Simulation summary

r2SCAN+D3(BJ)-ATM gives In$_{2}$Al$_{3}$PAs$_{4}$ (space group I$\bar{4}$m2, no. 119) a calculated widest gap near the Fermi level of 1.466 eV and a calculated gap between filled and empty levels of 1.466 eV.
HSE06 gives RbKNaSb (space group P$\bar{3}$m1, no. 164) a calculated widest gap near the Fermi level of 0.875 eV and a calculated gap between filled and empty levels of 0.875 eV.
As measured, undoped MgCu2SiS4 (orthorhombic, Pmn21) has a band gap of 3.2 eV. DD-PBE0 gives Mn incorporated on the Cu sublattice in MgCu$_{2}$SiS$_{4}$ (space group Pmn2$_{1}$, no. 31) (1 of 8 replaced) a calculated widest gap near the Fermi level of 1.854 eV, a calculated gap between filled and empty levels of 0.879 eV, a net spin moment of the cell of 4 μB and a largest spin moment on one atom of 3.669 μB.
HSE06 gives K incorporated on the Cs sublattice in CsReF$_{8}$ (space group P4/nmm, no. 129) (1 of 4 replaced) a calculated widest gap near the Fermi level of 3.813 eV and a calculated gap between filled and empty levels of 3.813 eV.
evGW0@r2SCAN gives a neutral Se vacancy defect (site 1 of 3) in ordered GeSe$_{0.75}$Te$_{0.25}$ (space group Pm, no. 6) (32 atoms per supercell) a calculated widest gap near the Fermi level of 0.697 eV and a calculated gap between filled and empty levels of 0.697 eV.
Experiment gives undoped GeBi4Te7 (P-3m1) a band gap of 0.21 eV (powder, temperature dependence of resistivity in the intrinsic region). LAK gives Hg incorporated on the Bi sublattice (site 1 of 2) in GeBi$_{4}$Te$_{7}$ (space group P$\bar{3}$m1, no. 164) (1 of 12 replaced) a calculated widest gap near the Fermi level of 0.925 eV and a calculated gap between filled and empty levels of 0.000 eV.
r2SCAN+D3(BJ) gives ordered AlAs$_{0.75}$Sb$_{0.25}$ (space group I2$_{1}$2$_{1}$2$_{1}$, no. 24) a calculated widest gap near the Fermi level of 1.621 eV and a calculated gap between filled and empty levels of 1.621 eV.
In experiments on undoped Cs2TeI6 (Fm-3m), the optical gap is 1.59 eV (UV-vis reflectance). HSE06 gives Se incorporated on the I sublattice in vacancy-ordered double perovskite Cs$_{2}$TeI$_{6}$ (1 of 24 replaced) a calculated widest gap near the Fermi level of 1.868 eV and a calculated gap between filled and empty levels of 0.000 eV.